ilmenite-type NiMnO3 (R-3); r²SCAN+rVV10; largest atomic moment: 2.41 μB; magnetisation: 0.25 T; lead of parallel spins over the best other order: -120 meV per magnetic atom [lab value: ordered moment = 2.2 μB (for Mn, neutron diffraction), saturation magnetisation = 0.126 T (ilmenite, 298 K)]
SiO2 (Imma); hybrid DFT (HSE06); calculated least direct gap: 7.17 eV; density: 1.80 g/cm³; energy above competing phases: 10 meV/atom [lab value: SiO2 (P42/mnm): optical gap = 8.75 eV (single crystal, 290 K, optical absorption threshold); SiO2 (hexagonal quartz-like): density = 2.65 g/cm³]
willemite-II silicon nitride (I$\bar{4}$3d, no. 220); DFT (r2SCAN); volume: 10 Å³/atom [lab value: Si3N4 (P63/m): volume = 10.40 Å³/atom (295 K, diffraction)]
TaCsB$_2$O$_6$ (Pmn2$_1$, no. 31); DFT (r2SCAN); electronic permittivity by r2SCAN: 3.18
niobium iron boride (Nb$_2$FeB$_2$) (P4/mbm, no. 127); hybrid DFT (HSE06); calculated band gap: 0.0 eV
rubidium sodium lutetium bromide (Rb$_2$NaLuBr$_6$) (P2$_1$/c, no. 14); hybrid DFT (HSE06); calculated least direct gap: 5.86 eV
rubidium lanthanum telluride (RbLaTe$_4$) (P4/nbm, no. 125), gap: HSE06, wavelength: 589, thickness: 500; r²SCAN+rVV10 with independent particles and HSE06's gap, at long wavelengths; long-wave refractive index by independent particles: 2.88; long-wave birefringence by independent particles: 0.754
MnSbO$_4$ (I4$_1$md, no. 109); DFT-PBE; formation energy: -1.5 eV/atom
VCrReMn (P4/nmm), no spin; DFT (r2SCAN); bulk modulus: 289 GPa
Hg$_2$Ge$_2$B$_4$O$_{11}$ (C2, no. 5); DFT-PBE; volume: 38 Å³/atom
ferric oxide (P$\bar{1}$, no. 2); r²SCAN+U; density: 4.83 g/cm³ [lab value: Fe2O3 (haematite, R-3c): density = 5.2 g/cm³]
Ba$_2$NBr (R$\bar{3}$m, no. 166); DFT-PBE; volume: 30 Å³/atom
rubidium hafnium selenide (Rb$_2$HfSe$_3$) (Cmc2$_1$, no. 36); DFT-PBE; density: 4.54 g/cm³; energy above competing phases: -154 meV/atom; cohesive energy: 3.99 eV/atom
La2CuRhO6 (R-3), transition: Curie; r²SCAN linear response, Monte Carlo; Curie temperature by linear response: 353 K
CrAsS (P21/c); DFT (r2SCAN); magnetic moment: 1.0 μB/atom
MgFeO$_3$H (P3m1, no. 156); r²SCAN+rVV10; largest atomic moment: 3.47 μB; magnetisation: 0.00 T; lead of parallel spins over the best other order: -250.1 meV per magnetic atom
In$_3$SbSeS$_2$ (P3m1, no. 156); hybrid DFT (HSE06); calculated band gap: 0.2 eV
neptunium nickel germanide (NpNi$_2$Ge$_2$) (I4/mmm, no. 139); DFT (r2SCAN); volume: 16 Å³/atom
cesium manganese cobalt phosphide (CsMn$_3$CoP$_3$) (Pmm2, no. 25); DFT (r2SCAN); density: 4.70 g/cm³; energy above competing phases: 111 meV/atom; cohesive energy: 3.71 eV/atom; states at Fermi level: 0.36 per eV per atom
CaMnO$_4$H$_2$ (C2/c, no. 15); DFT-PBE; magnetic moment: 0.0 μB/atom
RhGe$_3$P$_3$ (Cm, no. 8); DFT (r2SCAN); density: 5.48 g/cm³; energy above competing phases: 38 meV/atom; cohesive energy: 4.23 eV/atom
bismuth selenide (C2/m, no. 12); HSE06+D3; volume: 27 Å³/atom [lab value: Bi2Se3 (R-3m): volume = 28.38 Å³/atom (diffraction)]
Tl$_6$SI$_4$ (P4/mnc, no. 128); r²SCAN+rVV10; volume: 36 Å³/atom [lab value: volume = 36.69 Å³/atom (293 K, diffraction)]
fluorite-type MgF2 (Fm-3m); r²SCAN0; formation energy: -3.8 eV/atom [lab value: MgF2 (P42/mnm): formation enthalpy = -1124.2 kJ/mol (298 K)]
simple hexagonal Si (P6/mmm); DFT-PBE; volume: 15 Å³/atom [lab value: Si (Fd-3m): volume = 20.02 Å³/atom (300 K, diffraction)]
CrZrOF5 (P1); r²SCAN+U; density: 3.59 g/cm³; energy above competing phases: 74 meV/atom
Co5H (C2221); DFT (r2SCAN); volume: 9 Å³/atom
double perovskite OsNiCa$_2$O$_6$; DFT (r2SCAN); largest atomic moment: 1.58 μB; magnetisation: 0.00 T; size of the spin polarisation at Fermi level: 100 % [lab value: saturation moment per atom = 0.048 μB (powder, 5 K, SQUID hysteresis loop to 5 T)]
Sr2LuTa3O11 (P63/m); hybrid DFT (HSE06); volume: 13 Å³/atom
MgFeCrO4 (P4122); DFT (r2SCAN); largest atomic moment: 3.67 μB; magnetisation: 0.33 T; lead of parallel spins over the best other order: -178 meV per magnetic atom
lithium nickel vanadium fluoride (LiNiVF$_6$) (P4$_2$nm, no. 102); DFT-PBE; largest atomic moment: 1.58 μB; magnetisation: 0.00 T
nickel palladium fluoride (Ni$_2$PdF$_6$) (P4$_2$/mnm, no. 136); r²SCAN+U; largest altermagnetic splitting: 0.21 eV; mean altermagnetic splitting: 0.047 eV; lead of the best altermagnetic order over the best other: 8.0 meV per magnetic atom